DFT results

DFT-r2SCAN run on orthorhombic intermetallic Hf₂Ag₇Au (Amm2, orthorhombic) finished: V/N = 18 Å3/atom
TASK run on 9R Li (R-3m), (0001) surface, 5.0 Å film (remark: doubtful) finished: E_vac − E_F = 3.3 eV; vs lab value: Li (Im-3m): work function 2.9 eV
DFT-r2SCAN run on monoclinic BeSnPAs (Cc, monoclinic), substitutional Al impurity at the Be site, substitution level 1/8 finished: ΔE_sub = 0.5 eV
HSE06+D3(BJ) run on tetragonal vanadium telluride V₂Te (P4/nmm, tetragonal), substitutional S impurity at the Te site, substitution level 1/8 finished: ΔE_sub = -1.5 eV
DFT-PBEsol run on orthorhombic ordered Cd₀.₇₅Hg₀.₂₅As₂ (C222, orthorhombic) finished: average DOS within approximately ±0.4 eV of the Fermi level = 0.104 states/eV per atom, ΔE_mix vs. I4122 CdAs₂ and I4122 HgAs₂ = 3.137 meV per atom
DFT-r2SCAN run on trigonal Ba₂H₂O₂ClI (P3m1, trigonal) finished: theoretical largest energy gap near the Fermi level = 4.119 eV, theoretical occupied-unoccupied gap = 4.119 eV
DFT-HSE06 run on tetragonal Tl₆SBr₄ (P4/mnc, tetragonal), neutral Br-site vacancy, 44-site supercell, all Δμ = 0 relative to the elemental phases (remark: doubtful: it includes the strain energy of another functional's geometry) finished: defect formation energy = 3.1 eV
MS0 run on rhombohedral lithium lanthanum iron oxide LiLa₂FeO₆ (R-3, rhombohedral), substitutional S impurity at the Fe site, substitution level 1/4 (remark: not the ground state) finished: net μ_spin per cell = 8 μ_B, largest local magnetic moment (spin contribution) = 2.122 μ_B
DFT-r2SCAN run on cubic intermetallic Ir₇Zn (Fm-3m, cubic), neutral Ir-on-Zn antisite defect, 32-atom supercell (remark: doubtful) finished: average DOS within approximately ±0.4 eV of the Fermi level = 0.803 states/eV per atom
DFT-HSE06 run on tetragonal intermetallic Zr₂InGa₂ (P4/mbm, tetragonal), neutral In-on-Ga antisite defect, 30-site supercell, all Δμ = 0 relative to the elemental phases (remark: doubtful: it includes the strain energy of another functional's geometry) finished: defect formation energy = 1.2 eV
RS-DDH run on Zr3WN6 (Cmc21) finished: theoretical largest energy gap near the Fermi level = 2.355 eV, theoretical occupied-unoccupied gap = 2.355 eV
DFT-r2SCAN run on tetragonal cesium silver fluoride Cs₂AgF₅ (P4/mmm, tetragonal), neutral Ag-site vacancy, 32-site supercell, all Δμ = 0 relative to the elemental phases finished: defect formation energy = 5.5 eV
DFT-HSE06 run on tetragonal intermetallic La₂Y₂AlGa₃ (P-4m2, tetragonal) (remark: doubtful: it includes the strain energy of another functional's geometry) finished: ΔE_mix vs. Fm-3m LaYAl₂ and Fm-3m LaYGa₂ = 3.917 meV per atom
MS-PBEl run on rhombohedral calcium manganese tin oxide CaMn₂SnO₆ (R3, rhombohedral), substitutional Ga impurity at the Sn site, substitution level 1/4 finished: net μ_spin per cell = 31 μ_B, largest local magnetic moment (spin contribution) = 4.131 μ_B
DFT-r2SCAN run on PdAu6Sn (P-6m2), Al substituting for Sn, 1 in 6 finished: average DOS within approximately ±0.4 eV of the Fermi level = 0.317 states/eV per atom
DFT-r2SCAN run on tetragonal intermetallic SrRuSn₃ (I4mm, tetragonal) finished: average DOS within approximately ±0.2 eV of the Fermi level = 0.685 states/eV per atom